crystal & system & measured & theory & theoretical band gap [eV] \\
\hline
rhombohedral WS2 & 2D sheet, 1-layer slab & WS2 (R3m): optical gap 2.02 eV (film, 1 layer, photoluminescence band centre) & rVV10 & 1.94 \\